crystal	space group	case	method	volume per atom [Å^3/atom]	experiment
strontium chromium fluoride (SrCrF6)	R-3m, no. 166	-	r²SCAN	12.5	volume 12.52 Å³/atom (diffraction)
titanium iridium phosphide (TiIrP)	F-43m, no. 216	P = 2 GPa	HISS	15.5	-
stannite-type Cu2ZnGeS4	-	+1.6% strain applied along the [001] axis	HISS	18.7	-
intermetallic Zr4W4Al3Ga	Amm2, no. 38	-	HSE12+SOC	18.0	-
Ga4NP2As	Amm2, no. 38	-	GGA-PBEsol	18.3	-
magnesium iron hydride (Mg2FeH6)	Fm-3m, no. 225	P = 20 GPa	PET-OMAD-S (machine-learned potential)	5.9	Mg2FeH6 (Fm-3m) at ambient pressure: volume 7.38 Å³/atom (diffraction)
ScCo2Sn	Fm-3m	-	optB86b-vdW	14.6	volume 14.81 Å³/atom (diffraction)
intermetallic PtAu4	I4/m, no. 87	+1.5% equibiaxial strain in (100)	EAM (force field)	17.5	-